alpha-SnSe [Pnma], sheet, 3 layers / LDA / EA: 3.85 eV [expt.: SnSe (orthorhombic (GeS-type, Pnma)): electron affinity 4.03 eV ((100) face, photoemission plus optical absorption)]
orthorhombic strontium zirconate [Pnma], (1 0 0) face, 8.7 Å thin film / PBEsol / EA: 2.34 eV
ordered InSe₀.₅S₀.₅ [Cm], two-dimensional crystal, number of layers: 2 / PBEsol+D3(BJ) (remark: doubtful) / EA: 4.61 eV
ordered Mg₀.₅Cd₀.₅S [R-3m], (11-20) face, 15.2 Å thin film / r2SCAN / EA: 3.99 eV
PbCdSSe [P63mc], (10-10) surface, 3.6 Å film / HSE06@PBE / EA: 3.51 eV
ordered AlP₀.₅As₀.₅ [P-4m2], (1 0 0) face, 17.9 Å thin film / LDA / EA: 4.56 eV
Ge₇C [P3m1], (11-20) face, 9.5 Å thin film / r2SCAN / EA: 4.45 eV
CaH₄CdO₄ [P2/m], two-dimensional crystal, number of layers: 3 / revPBE+D3(BJ) / EA: 1.60 eV
ordered PbS₀.₅Se₀.₅ [R-3m], (11-20) face, 8.6 Å thin film / LDA / EA: 3.64 eV
PbSb2O6-type calcium metaantimonate, (11-20) face, 5.3 Å thin film / r2SCAN / EA: 4.33 eV
silver nitrite [Imm2], two-dimensional crystal, 1-layer slab / optB86b-vdW / EA: 5.24 eV
ferruccite (NaBF4) [Cmcm], (001) surface, 13.7 Å film / PBEsol / EA: 1.53 eV
BiYNa [I4/mmm], (1 0 0) face, 4.8 Å thin film / PBEsol / EA: 2.75 eV
sodium bismuth sulfide [R-3m], (11-20) face, 8.1 Å thin film / PBE / EA: 2.97 eV
scandium aluminate [R3c], (11-20) face, 10.2 Å thin film / PBE / EA: 2.80 eV
Al₂GaSb₃ [P3m1], (11-20) face, 6.5 Å thin film / HSE06 / EA: 4.62 eV
3R-WS2 [R3m], sheet, 1 layer / HSE03 / EA: 3.72 eV
AlGaO₃ [Cc], (0 1 0) face, 5.6 Å thin film / PBEsol / EA: 4.01 eV
thallium gallium telluride [I4/mcm], (1 0 1) face, 10.5 Å thin film / PBEsol / EA: 4.20 eV
zirconium diselenide [P2₁/c], (1 0 0) face, 12.8 Å thin film / LDA / EA: 5.42 eV [expt.: ZrSe2 (P-3m1): electron affinity 5.02 eV ((001) face, photoemission threshold minus known band gap)]
TiHfS₂Se₂ [P2/m], two-dimensional crystal, number of layers: 2 / r2SCAN+D3(BJ) / EA: 5.65 eV
PbSnSSe [R3m], (11-20) surface, 4.3 Å film / PBE / EA: 3.32 eV
ordered Mg₀.₅Zn₀.₅Se [P3m1], (11-20) face, 8.3 Å thin film / revPBE+D3 / EA: 3.56 eV
rock-salt magnesium sulfide [Fm-3m], (0 0 1) face, 10.4 Å thin film / AM05 / EA: 2.59 eV
SnSi₂Ge₃ [Imm2], (0 1 0) face, H-passivated thin film, t = 18.2 Å / AM05 / EA: 3.40 eV
thortveitite-type indium germanate, (1 1 0) face, 10.6 Å thin film / PBE / EA: 5.88 eV
tantalum pentoxide [Pmmn], (0 1 0) face, 19.7 Å thin film / LDA / EA: 4.88 eV [expt.: Ta2O5 (phase not stated): electron affinity 3.3 eV]
Cd₂CaC₃N₆ [C2/m], (0 1 0) face, 16.0 Å thin film / PBE0@PBE / EA: 1.99 eV
Ga₅NP₃As [Imm2], (1 0 0) face, 3.8 Å thin film / r2SCAN / EA: 4.29 eV
chromium sulfide bromide, two-dimensional crystal / PBE / EA: 5.43 eV
potassium chloride, film with its surfaces parallel to the (110) planes, roughly 9 angstroms thick / PBEsol+D3(BJ) / EA: 1.38 eV
AlInMgO₄ [R3m], (11-20) face, 8.2 Å thin film / PBEsol / EA: 3.87 eV